Task: estimate the MS0 result for the Al₂In₃Ti₃(101̄0) surface (P6̄2m, hexagonal) (19.2 Å slab) (remark: doubtful: it includes the strain energy of another functional's geometry).
Answer: surface energy γ 1.3 J/m2

Task: estimate the DFT (PBEsol) result for the HgPdCs₂Cl₆(100) surface (I4/mmm, tetragonal) (11.1 Å slab).
Answer: calculated energy gap 1.0 eV

Q: What does HSEsol give for neutral Ta on the Ni site in NiTa (P4/mmm, tetragonal) (32 atoms per supercell)?
A: The near-Fermi-level density of states (DOS, window half-width ≈ 0.4 eV) is 0.729 states/eV per atom.

Task: estimate the DFT (PBEsol) result for the SnGe₅(110) surface (Cmc2₁, orthorhombic) (12.3 Å thick hydrogen-passivated film).
Answer: surface energy referenced to the bulk and molecular H₂ 0.394 J/m2

Task: estimate the hybrid DFT (HSE06) result for the (100) surface of CaPdMnGe2 (I-4m2) (8.3 Å film).
Answer: calculated energy gap 0.0 eV

Q: What does SOGGA give for the Al₅CuRh₆(010) surface (Cmmm, orthorhombic) (12.6 Å slab)?
A: The near-Fermi-level density of states (DOS, window half-width ≈ 0.2 eV) is 0.465 states/eV per atom.

Task: estimate the hybrid DFT (HSE06) result for the (11-20) surface of Pb3CdTe4 (R-3m) (4.5 Å film).
Answer: surface energy γ 0.1 J/m2

Q: What does hybrid DFT (HSE06) give for a neutral B-on-As antisite in AlB2P2As (Cmc21) (72-atom cell)?
A: The calculated maximum bandgap in the neighbourhood of the Fermi energy is 0.706 eV and the calculated ε(lowest unoccupied) − ε(highest occupied) is 0.000 eV.

Task: estimate the AM05 result for neutral interstitial Ag in AgRuF₆ (R3̄, rhombohedral) (32 atoms per supercell).
Answer: total magnetization of the cell 11 μB and maximum local spin moment 1.794 μB

Task: estimate the TM result for neutral C on the B site in LaB₂C (R3̄m, rhombohedral) (vs. pure elements, 48 atoms/cell) (remark: doubtful: it includes the strain energy of another functional's geometry).
Answer: defect formation enthalpy ΔH_f 0.7 eV

Q: What does r²SCAN+D4 give for Li substituting for Ga (site 1 of 2) in MgGa3 (I4/mmm) (3.7% Li)?
A: The near-Fermi-level density of states (DOS, window half-width ≈ 0.4 eV) is 0.341 states/eV per atom.

Q: What does hybrid DFT (HSE06) give for the Zr₄Hf₂Sc(0001) surface (R3̄m, rhombohedral) (17.9 Å slab)?
A: The calculated energy gap is 0.0 eV.

Q: What does DFT (PBEsol) give for the (0001) surface of Ca4Zn2Al (R-3m) (8.4 Å film)?
A: The near-Fermi-level density of states (DOS, window half-width ≈ 0.2 eV) is 0.616 states/eV per atom.

Task: estimate the DFT (PBEsol) result for the AlGaTe₃(010) surface (Cc, monoclinic) (18.9 Å slab).
Answer: surface energy γ 0.4 J/m2

Q: What does PBEsol+DMFT give for the (110) surface of Ti8Ta (I4/mmm) (12.2 Å film)?
A: The largest paramagnetic-state d-shell local moment at long times is 0.399 μB, the maximum instantaneous local moment of a d shell is 1.733 μB and the QP mass enhancement is 1.270.

Task: estimate the SevenNet-l3i5 (machine-learned potential) result for a neutral P vacancy (site 2 of 2) in Al₃N₂P (Cm, monoclinic) (vs. pure elements, 36 atoms/cell).
Answer: defect formation enthalpy ΔH_f 1.8 eV

Task: estimate the hybrid DFT (HSE06) result for the CoAgRb₂Cl₆(101̄0) surface (P3̄m1, trigonal) (17.8 Å slab).
Answer: calculated energy gap 2.7 eV

Task: estimate the MACE-MPA-0 (machine-learned potential) result for Fe substituting for As (8-fold site) in NbAs₂ (niobium diarsenide) (C2/m, monoclinic) (1 of 24 replaced).
Answer: substitution energy 2.4 eV

Q: What does PBEsol+DMFT give for CuSiO3 (P21/m) (remark: not the ground state)?
A: The largest paramagnetic-state d-shell local moment at long times is 0.858 μB and the maximum instantaneous local moment of a d shell is 0.937 μB.

Q: What does DFT (PBEsol) give for the (001) surface of ZrS2 (Fd-3m) (5.1 Å film)?
A: The calculated minimum direct band gap is 1.314 eV.

Task: estimate the MACE-MPA-0 (machine-learned potential) result for WRuCuNi (Pmmm).
Answer: elastic Debye temperature θ_D 388.9 K

Q: What does r²SCAN+rVV10 give for a neutral N interstitial in MoCuAl2 (Cmmm) (32-atom cell)?
A: The near-Fermi-level density of states (DOS, window half-width ≈ 0.4 eV) is 0.346 states/eV per atom.

Q: What does DFT (r2SCAN) give for Au substituting for Cu in Rb2NaCuF6 (Fm-3m) (1 in 4)?
A: The total magnetization of the cell is 4 μB and the maximum local spin moment is 1.149 μB.

Q: What does DFT (PBEsol) give for the (11-20) surface of BaSrCuGe (R3m) (8.6 Å film)?
A: The surface energy γ is 0.6 J/m2.

Task: estimate the rVV10 result for MnCa₂I₆ (R3̄, rhombohedral).
Answer: c44 6.52 GPa, maximum local spin moment 4.535 μB and Poisson's ratio ν_H in the Hill approximation 0.284

Experimentally, CuWO4 (P-1) has a volume of 11.02 Å³/atom (diffraction).
Task: estimate the DFT (PBEsol) result for CuWO₄ (copper tungstate) (P2₁/c, monoclinic) (remark: not the ground state).
Answer: volume per atom 11 Å³ per atom

Q: What does M05-2X give for ordered Ba₀.₇₅Ca₀.₂₅F₂ (I4/mmm, tetragonal)?
A: The calculated maximum bandgap in the neighbourhood of the Fermi energy is 11.73 eV and the calculated ε(lowest unoccupied) − ε(highest occupied) is 11.73 eV.

Task: estimate the DFT (r2SCAN) result for neutral vanadium on the Ti site in V₂Ti₂C₃N (R3̄m, rhombohedral) (32 atoms per supercell).
Answer: near-Fermi-level density of states (DOS, window half-width ≈ 0.4 eV) 0.450 states/eV per atom

Q: What does WC give for the (001) surface of α-CsReO4 (I41/amd) (14.7 Å film) (remark: doubtful: it includes the strain energy of another functional's geometry)?
A: The surface energy γ is 0.1 J/m2.

Q: What does hybrid DFT (HSE06) give for the Ga₂RuCa(100) surface (Pnma, orthorhombic) (3.7 Å slab)?
A: The work function Φ is 3.9 eV.

Task: estimate the DFT (r2SCAN) result for Cs substituting for Ba in scheelite-type BaWO4 (I41/a) (1 in 4).
Answer: cell length a 5.739 Å, lattice constant c 12.78 Å, doped-site bond distance d_avg, averaged over the 8 nearest neighbours 2.954 Å and ΔV_atom/V_atom 4.175 %

Q: What does DFT (PBEsol) give for a neutral Ti vacancy in W₄NbTiN₆ (Pmm2, orthorhombic) (vs. pure elements, 48 atoms/cell)?
A: The defect formation enthalpy ΔH_f is 2.2 eV.